DFT (PBEsol) predicts that hafnium germanate (Cmmm) (remark: without LO-TO splitting) has a highest zone-center phonon of 800 cm-1. DFT-LDA gives a sheet of CdI2 (remark: without LO-TO splitting) a highest zone-center phonon of 156 cm-1. DFT (PBE) predicts that In3PAs2 (P3m1) (uniaxially strained by +2% along [0001]) (remark: without LO-TO splitting) has a highest zone-center phonon of 284 cm-1. PBE+D4 predicts that ordered In0.25Al0.75Sb0.5As0.5 (Amm2) (remark: without LO-TO splitting) has a highest zone-center phonon of 345 cm-1. PET-OMat-S (machine-learned potential) predicts that Mg2HgTe3 (Imm2) (remark: without LO-TO splitting) has a highest zone-center phonon of 242 cm-1. PET-OMat-S (machine-learned potential) predicts that GdYN2 (P-6m2) (at 5 GPa) (remark: without LO-TO splitting) has a highest zone-center phonon of 432 cm-1. r2SCAN meta-GGA predicts that Ag (R-3m) (remark: without LO-TO splitting) has a highest zone-center phonon of 142 cm-1. Measurements on unstrained Al2O3 (corundum, R-3c) find a highest zone-centre phonon of 751 cm⁻¹ (ceramic, Raman backscattering). PET-OMAD-S (machine-learned potential) gives aluminum(III) oxide (R3m) (biaxially strained by -3% in the (0001) plane, cell otherwise fixed) (remark: without LO-TO splitting) a highest zone-center phonon of 994 cm-1. DFT-LDA gives ordered Ga0.5Al1.5O3 (R3) (remark: without LO-TO splitting) a highest zone-center phonon of 736 cm-1. Experimentally, InN (F-43m) has a highest zone-centre phonon of 457 cm⁻¹ (film, Raman scattering). DFT (PBE) gives zinc-blende indium mononitride (remark: without LO-TO splitting) a highest zone-center phonon of 436 cm-1. EAM (force field) predicts that ordered W0.5Mo0.5 (Cmmm) (biaxially strained by -3.6% in the (001) plane, cell otherwise fixed) (remark: without LO-TO splitting) has a highest zone-center phonon of 288 cm-1. DFT (PBE) gives MoZrN2 (P-6m2) (remark: without LO-TO splitting) a highest zone-center phonon of 528 cm-1. DFT (PBE) predicts that thallium tetrachlorozincate (P21) (remark: without LO-TO splitting) has a highest zone-center phonon of 294 cm-1. Measurements on GaP (zinc blende, F-43m) find a highest zone-centre phonon of 367 cm⁻¹ (Raman spectroscopy). PET-OMat-S+D3(BJ) (machine-learned potential) predicts that wurtzite gallium monophosphide (remark: without LO-TO splitting) has a highest zone-center phonon of 363 cm-1. Experiment gives unstrained CoSi (B20 cubic, P213) a highest zone-centre phonon of 423.4 cm⁻¹ (single crystal, 40 K, inelastic neutron scattering). GFN1-xTB (tight binding) gives B20 cobalt monosilicide (-0.5% equibiaxial strain in (001)) (remark: without LO-TO splitting) a highest zone-center phonon of 420 cm-1. r2SCAN meta-GGA predicts that TiNb2TaC4 (P2/m) (+1.2% uniaxial strain along [010]) (remark: without LO-TO splitting) has a highest zone-center phonon of 715 cm-1.